{"compound": "SrCaO2", "space_group": "P-3m1", "system": "P-3m1 order with 25% unlike pairs", "method": "hybrid DFT (HSE06)", "cell volume per atom [Å3/atom]": 15}
{"compound": "Pt-Ni-Co-Ru compound Pt2Ni2CoRu3", "space_group": "I4mm", "method": "SevenNet-0 (machine-learned potential)", "cell volume per atom [Å3/atom]": 13}
{"compound": "C26H8F4N4S2", "space_group": "P21/c", "system": "at 0.5 GPa", "method": "HSE06+D3", "cell volume per atom [Å3/atom]": 11, "experimental value": "C26H8F4N4S2 (P21/c) at ambient pressure: volume = 12.05 Å³/atom (298 K, diffraction)"}
{"compound": "simple cubic As", "method": "rev-vdW-DF2", "cell volume per atom [Å3/atom]": 21, "experimental value": "As (R-3m): volume = 21.30 Å³/atom (4 K, diffraction)"}